HfZr2TiSe8 (P2/m), +0.5% biaxial strain in the (100) plane by rev-vdW-DF2 -> density of electronic states g(E) within roughly 0.4 eV on either side of the Fermi level 0.231 states/eV per atom, strain energy 0.370 meV/atom, mean in-plane stress σ∥ (positive = tensile) 0.602 GPa
zirconium orthosilicate (P2) by GGA-PBE (remark: doubtful: it includes the strain energy of another functional's geometry) -> formation energy per atom -3.0 eV atom⁻¹ [expt.: ZrSiO4 (zircon, I41/amd): formation enthalpy -2034.2 kJ/mol (298 K)]
Ca2Mg4AsBi3 (P3m1) by TASK -> calculated minimum direct band gap 2.172 eV
LaFe2 (Fd-3m), alternating spin-up and spin-down (001) planes by GGA-PBEsol -> magnetization M 0.0 μB per atom
ordered Sn0.375Si0.125Ge0.5 (Cm), -1% (001) biaxial strain by PBE0 (remark: doubtful: the k-mesh, or the interpolation on it, may be too coarse) -> calculated minimum direct band gap 0.506 eV
ScFe2O4 (I41/a) by PBE+U -> a 5.539 angstrom, c-axis length 9.896 angstrom
SnSi2CGe2 (I-4m2) by GGA-PBEsol -> formation energy per atom 0.4 eV atom⁻¹
Ta3WN4 (Imm2) by SevenNet-l3i5 (machine-learned potential) -> volume 11 Å3/atom
FeNi2P2O8 (P21/c) by r²SCAN -> magnetization M 0.0 μB per atom
ottemannite Sn2S3 (Pnma), +2.25% shear strain between [010] and [001] by HSE -> calculated band gap Eg 1.1 eV [expt.: unstrained Sn2S3 (Pnma): band gap 1.1 eV (single crystal, 300 K, indirect, XPS and IPES)]
V3TaNb2C6 (P-6) by GGA-PBE -> volume 11 Å3/atom
diamond cubic Si (Fd-3m) by WC -> Poisson's ratio (Voigt–Reuss–Hill average) 0.231, Vickers hardness HV from an empirical formula 9.302 GPa, longitudinal wave velocity of the polycrystalline aggregate 8.713 km/s, vt (polycrystal) 5.152 km/s, Debye temperature from elastic constants 625.0 K [expt.: Poisson's ratio 0.23 (substrate, approximate), Knoop hardness 1150 kgf/mm² (cubic, 298 K), longitudinal speed of sound 8.929 km/s (298 K, quasi-isotropic), transverse speed of sound 5.39 km/s (single crystal), Debye temperature 645 K (compiled low-temperature limit)]